At the GFN1-xTB (tight binding) level, ZrGeSi4N8 [Pm] (+2% [001] uniaxial strain) shows an average volume per atom of 12.1 Å3/atom.
According to DFT (PBE), Sr2AgTlO4 [P4/mmm] has an average volume per atom of 19.6 Å3/atom.
At the DFT (PBEsol) level, MnCoPdNi [Pmmm] (ε_biax = -0.5% in the (001) plane) shows an average volume per atom of 11.9 Å3/atom.
According to DFT (PBE), AlSb [F-43m] (-2% uniaxial strain along [111]) has an average volume per atom of 29.9 Å3/atom. In the lab, unstrained AlSb (F-43m) shows a volume of 28.86 Å³/atom (diffraction).
According to DFT (PBE), Lu2TaNbO8 [P2] (-2.25% [100] uniaxial strain) has an average volume per atom of 12.7 Å3/atom.
At the DFT-LDA level, hexagonal Mg2Ni [P6222] (-2% [0001] uniaxial strain) shows an average volume per atom of 15.8 Å3/atom. As measured, unstrained Mg2Ni (P6222) has a volume of 17.25 Å³/atom (diffraction).
At the DFT (PBE) level, Sm2Fe17B3 [R-3m] shows an average volume per atom of 12.6 Å3/atom.
According to PET-MAD-S 1.6 (machine-learned potential), rubidium hexafluoroarsenate [R-3] has an average volume per atom of 15.0 Å3/atom.